DFT results

PBE+D3(BJ) run on titanium oxybromide (TiOBr) (No. 59) finished: unit-cell edge length a = 3.352 Å, unit cell dimension b = 4.017 Å, lattice constant c = 7.886 Å, ρ = 4.497 g/cm3, average nearest-neighbor distance ⟨d_NN⟩ = 2.197 Å, average spacing between neighboring layers = 7.886 Å; vs experiment: a = 3.487, b = 3.787, c = 8.529 Å (diffraction, on the paper's own axes), density 4.24 g/cm³ (orthorhombic, X-ray diffraction)
PBE+D3(BJ) run on NbSe2TaTe2 (No. 187), Al replacing Nb, site fraction 1/4 finished: unit-cell edge length a = 3.537 Å, lattice constant c = 13.00 Å, average nearest-neighbor distance at the 6-coordinate dopant site = 2.629 Å, relative variation of the volume per atom = 0.722 %
PBEsol run on nickel trialuminide (NiAl3) (No. 65), Si replacing Al (next to 10 Al and 2 Ni), site fraction 1/24 finished: unit-cell edge length a = 5.198 Å, unit cell dimension b = 7.507 Å, lattice constant c = 2.830 Å, average nearest-neighbor distance at the 12-coordinate dopant site = 2.679 Å, relative variation of the volume per atom = -0.628 %
PBE run on BiF4Tl (No. 4) finished: unit-cell edge length a = 5.776 Å, unit cell dimension b = 5.777 Å, lattice constant c = 8.133 Å
PBEsol run on Ru3Sb (Pm-3m) finished: unit-cell edge length a = 3.902 Å, ρ = 11.87 g/cm3, average nearest-neighbor distance ⟨d_NN⟩ = 2.759 Å, minimum atomic pair distance r_min = 2.759 Å
PBE run on vanadium monoxide (VO) (No. 166), Mo replacing vanadium, site fraction 1/16 finished: unit-cell edge length a = 3.198 Å, lattice constant c = 6.545 Å, average nearest-neighbor distance at the 6-coordinate dopant site = 2.205 Å, relative variation of the volume per atom = 0.526 %
rVV10 run on CoC2N2S2 (C2/m) finished: unit-cell edge length a = 10.29 Å, unit cell dimension b = 3.650 Å, lattice constant c = 5.943 Å, ρ = 2.716 g/cm3, average nearest-neighbor distance ⟨d_NN⟩ = 1.410 Å, β (conventional cell) = 106.3 degrees; vs experiment: a = 10.612, b = 3.709, c = 6.14 Å (1.5 K, neutron powder diffraction, on the paper's own axes), density 1.955 g/cm³
PBE+D3(BJ) run on Ga4SSe2Te (No. 156), P replacing S, site fraction 1/4 finished: unit-cell edge length a = 3.803 Å, lattice constant c = 15.88 Å, average nearest-neighbor distance at the 3-coordinate dopant site = 2.357 Å, relative variation of the volume per atom = -1.200 %
PBE run on TiVMnCo (P4mm) finished: unit-cell edge length a = 2.930 Å, lattice constant c = 5.834 Å, ρ = 7.051 g/cm3, average nearest-neighbor distance ⟨d_NN⟩ = 2.510 Å, minimum atomic pair distance r_min = 2.468 Å
PBE+D3(BJ) run on MoSeTe (P-6m2), Sb substituting for Se, 1 in 8 finished: unit-cell edge length a = 3.407 Å, lattice constant c = 12.95 Å, average nearest-neighbor distance at the 3-coordinate dopant site = 2.734 Å, relative variation of the volume per atom = -0.134 %
PBE run on AlAs2In2Sb (No. 44) finished: unit-cell edge length a = 4.360 Å, unit cell dimension b = 4.396 Å, lattice constant c = 18.58 Å
PBEsol run on rock salt magnesium oxide, N replacing O, site fraction 1/16 finished: unit-cell edge length a = 4.228 Å, average nearest-neighbor distance at the 6-coordinate dopant site = 2.129 Å, relative variation of the volume per atom = 0.967 %
PBEsol run on Hf2IrSi8Ti5 (No. 6) finished: unit-cell edge length a = 6.400 Å, unit cell dimension b = 3.722 Å, lattice constant c = 10.00 Å
PBEsol run on GeO8Sn3 (No. 10) finished: unit-cell edge length a = 4.674 Å, unit cell dimension b = 3.145 Å, lattice constant c = 9.386 Å
PBE run on Ge3Si3N8 (R-3m) finished: unit-cell edge length a = 5.704 Å, lattice constant c = 13.96 Å, ρ = 5.244 g/cm3, average nearest-neighbor distance ⟨d_NN⟩ = 1.853 Å, mean separation ⟨d⟩ between germanium and its 6 closest neighbors = 1.995 Å
r2SCAN run on Zr4TiN5 (R-3m) finished: unit-cell edge length a = 3.203 Å, lattice constant c = 39.09 Å
PBE run on In2PSb (No. 160), As replacing P, site fraction 1/7 finished: unit-cell edge length a = 4.462 Å, lattice constant c = 21.96 Å, average nearest-neighbor distance at the 4-coordinate dopant site = 2.732 Å, relative variation of the volume per atom = 0.754 %
PBE run on wurtzite cadmium sulfide (No. 186), P replacing S, doped at 1 in 18, biaxially strained by +0.75% in the (0001) plane finished: unit-cell edge length a = 4.235 Å, lattice constant c = 6.805 Å, average nearest-neighbor distance at the 4-coordinate dopant site = 2.532 Å, relative variation of the volume per atom = 0.123 %
r2SCAN run on wurtzite MgTe (P63mc), S substituting for Te, 1 in 18 finished: unit-cell edge length a = 4.540 Å, lattice constant c = 7.393 Å, average nearest-neighbor distance at the 4-coordinate dopant site = 2.516 Å, relative variation of the volume per atom = -2.171 %
PBE+D3(BJ) run on PtSe2Te2Ti (No. 6), Bi replacing Te (next to 1 Pt and 2 Ti), site fraction 1/8 finished: unit-cell edge length a = 5.984 Å, unit cell dimension b = 3.673 Å, lattice constant c = 6.213 Å, average nearest-neighbor distance at the 3-coordinate dopant site = 2.962 Å, relative variation of the volume per atom = 0.235 %
LDA run on GeO6SnZn2 (No. 146), Au replacing Zn (3-fold site), site fraction 1/8 finished: unit-cell edge length a = 5.158 Å, lattice constant c = 13.79 Å, average nearest-neighbor distance at the 3-coordinate dopant site = 2.134 Å, relative variation of the volume per atom = 2.257 %
PBE+D3(BJ) run on TaMoS2Te2 (P-6m2) finished: unit-cell edge length a = 3.280 Å, lattice constant c = 13.26 Å
r2SCAN run on N2VW (No. 44), Mn replacing vanadium, site fraction 1/8 finished: unit-cell edge length a = 2.820 Å, unit cell dimension b = 5.497 Å, lattice constant c = 4.863 Å, average nearest-neighbor distance at the 6-coordinate dopant site = 2.199 Å, relative variation of the volume per atom = 0.618 %
PBEsol run on body-centered cubic potassium finished: unit-cell edge length a = 5.215 Å; vs experiment: a = 5.333 Å (bcc, 293 K)